First-principles data

Calculations on cubic perovskite O₃PbTi with DFT (PBE) yield a mh* (harmonic average over directions) of 0.426 m_0. Calculations on HfNb₂O₉Pb₃ (#65) (+3% uniaxial strain along [010]) with DFT (PBE) yield a lattice parameter a of 5.701 Å, a unit-cell parameter b of 17.95 Å, a unit cell dimension c of 4.091 Å, a density of 8.964 g cm⁻³, a ⟨dNN⟩ of 2.208 Å and a shortest Nb nearest-neighbour distance of 2.029 Å. Calculations on GeSi₃ (#10) (+0.8% biaxial strain in the (001) plane) with GFN1-xTB (tight binding) yield a frequency of the lowest Γ-point optical mode (negative values denote imaginary frequencies) of 69.09 cm-1. Calculations on Ga₂SSe (#186) with HSE06@PBE yield a computed direct gap Eg,dir of 2.125 eV. With PET-MAD-S 1.6+D3(BJ) (machine-learned potential), we obtain for PtS₄Sn (#12) (remark: without LO-TO splitting) a top zone-centre optical mode of 334 cm-1. Measurements on Au (P63/mmc) find a volume of 17.77 Å³/atom (diffraction). With RPBE, we obtain for 2H-Au (started as hcp) a volume per atom of 19 Å3/atom. In experiments on ZnS (sphalerite, F-43m), the band gap is 3.6 eV. With DFT (LDA), we obtain for 10H-ZnS (P63mc) a computed direct gap Eg,dir of 1.876 eV. With DFT (PBEsol), we obtain for HfO₆Pb₂Sn (#87) (at 8 GPa) a lattice parameter a of 5.636 Å, a density of 10.34 g cm⁻³ and a ⟨dNN⟩ of 2.144 Å. Calculations on As₂Cl₂SbTa (#156) (at 8 GPa) with PBE+D3(BJ) yield a dilatation ΔV/V of -17.34 %. Calculations on ZrTiN2 (P4/mmm) with DFT (r2SCAN) yield a formation energy of -1.9 eV/atom. With DFT (LDA), we obtain for Cd₂GeO₄Zn (#38) (at 6 GPa) a volume per atom of 12 Å3/atom. With PET-MAD-S 1.6 (machine-learned potential), we obtain for NY (#194) a ΔE relative to the B1 phase of 102.4 meV/atom.